| Crystal | Space group | System | Functional | Result | expt. |
|---|---|---|---|---|---|
| PbNb2O6 | R3, No. 146 | +0.5% biaxial strain in the (0001) plane | GGA-PBE | cell volume per atom 14.4 A^3/atom | unstrained PbNb2O6 (R3m): volume 13.62 Å³/atom (diffraction) |
| Co2GeWO7 | Cm, No. 8 | - | GGA-PBEsol | ΔHf -1.40 eV per atom | - |